Simulation summary

Calculations on silver sulfide [#225] with PBEsol yield a ΔE$_{f}$ of 0.0 eV atom⁻¹. In the lab, Ag2S (α, orthorhombic, P21/c) shows a formation enthalpy of -32.6 kJ/mol (298 K). With r2SCAN, we obtain for monoclinic barium bismuthate [#12] (+3.38% shear, axes [100] and [010]) (remark: doubtful) a minimum first-shell distance around Ba of 2.709 Å. Calculations on BaRbFe$_{4}$As$_{4}$ [#65] (opposite spins on successive (001) layers) with r2SCAN yield a net magnetic moment μ of 0.0 μ_B/atom. With r2SCAN, we obtain for Co$_{3}$Zn$_{2}$O$_{8}$ [#186] (biaxially strained by +1% in the (0001) plane, cell otherwise fixed) an average nearest-neighbor distance of 1.882 Å, a minimum first-shell distance around Co of 1.824 Å and a largest Co–ligand distance in the first coordination shell of 1.942 Å. Calculations on a 2D sheet of VSeTe (both in-plane lattice constants changed by +0.5%) with AM05 yield an ionisation energy of 5.2 eV. With LDA, we obtain for tetragonal diplatinum silicide (uniaxial strain ε = +1% along [001]) a cell volume per atom of 15 Å^3/atom. When unstrained Pt2Si (I4/mmm) is measured, the volume is 15.49 Å³/atom (diffraction). Calculations on spinel CdGa2O4 [Fd-3m] with r²SCAN+D4 (remark: doubtful) yield a harmonic mean of the directional hole effective masses of 1.394 m0. Calculations on GaAl2P3 [P3m1] with LDA yield an arithmetic mean of the Voigt and Reuss shear moduli of 51.45 GPa, a Hill-averaged Young's modulus of 129.5 GPa, an elastic modulus C$_{11}$ of 167.4 GPa, an elastic modulus C$_{12}$ of 55.22 GPa and an elastic modulus C$_{13}$ of 44.93 GPa. With PBEsol, we obtain for Cu$_{2}$MnSnTe$_{4}$ [#121] a ΔE$_{f}$ of -0.1 eV atom⁻¹. With GFN1-xTB (tight binding), we obtain for ordered W$_{0.5}$Mo$_{0.5}$Se$_{2}$ [#187] (+0.8% isotropic strain within the (0001) plane) a CBM effective mass of 1.00 m0. With HSEsol, we obtain for ordered In$_{1.5}$Ga$_{0.5}$O$_{3}$ [#146] (+2.4% isotropic strain within the (0001) plane) a calculated minimum direct band gap of 2.454 eV. Calculations on theta-tantalum nitride (uniaxial [1$\bar{1}$00] strain of +2.4%, laterally clamped) with MACE-MPA-0 (machine-learned potential) (remark: without LO-TO splitting) yield a maximum zone-center phonon frequency (no LO-TO splitting) of 415 cm-1. Calculations on ruthenium [#225] with PBEsol yield a density of states within about 0.2 eV of the Fermi energy of 1.045 states/eV per atom, an average v$_{F}$ of 6.956 10⁵ m/s, an arithmetic mean of the Voigt and Reuss shear moduli of 208.4 GPa, a Hill-averaged Young's modulus of 520.3 GPa, an elastic modulus C$_{11}$ of 527.6 GPa and an elastic modulus C$_{12}$ of 253.4 GPa. Experiment gives Ru (P63/mmc) a shear modulus of 172 GPa and a Young's modulus of 414 GPa (annealed). With PBE, we obtain for a sheet of As2SeTe2 an ionisation energy of 4.7 eV. With PBEsol, we obtain for SnWO5 [I4mm] (at 4 GPa) a calculated band-gap energy of 2.2 eV. With PBE, we obtain for YNi$_{4}$Ge$_{2}$ [#136] a lattice parameter along the a axis of 7.284 Å and a c lattice constant of 3.746 Å.